## SnSiO4 (space group Cmmm)
DFT-PBEsol results
remark: without LO-TO splitting
ω_max(Γ): 827 1/cm

## GeSnS2Se2, sheet, -2.4% biaxial strain in its plane
PET-OMAD-S (machine-learned potential) results
remark: without LO-TO splitting
ω_max(Γ): 354 1/cm

## Sn2SSe (space group P4/mmm)
DFT-PBE results
remark: without LO-TO splitting
ω_max(Γ): 93 1/cm

## InGa₅P₃Sb₃ (space group No. 8)
PET-OMat-S (machine-learned potential) results
remark: without LO-TO splitting
ω_max(Γ): 330 1/cm

## ordered CdSe₀.₅Te₀.₅ (space group No. 156), -1.5% equibiaxial strain in (0001)
DFT-r2SCAN results
remark: without LO-TO splitting
ω_max(Γ): 176 1/cm

## rock-salt AgF (space group No. 225)
PBE+D3 results
remark: without LO-TO splitting
ω_max(Γ): 164 1/cm
expt.: zone-centre TO phonon 176 cm⁻¹ (low temperature)

## fluorite-type CoSi2 (space group Fm-3m), +2% uniaxial strain along [111], other dimensions held
GFN1-xTB (tight binding) results
remark: without LO-TO splitting
ω_max(Γ): 320 1/cm

## SiS2 (space group P21/c), +1.5% biaxial strain in the (100) plane, other dimensions held
PET-OMAD-S+D3(BJ) (machine-learned potential) results
remark: without LO-TO splitting
ω_max(Γ): 592 1/cm
expt.: unstrained SiS2 (bulk chain structure of edge-sharing tetrahedra, Ibam): highest zone-centre phonon 630 cm⁻¹ (Raman)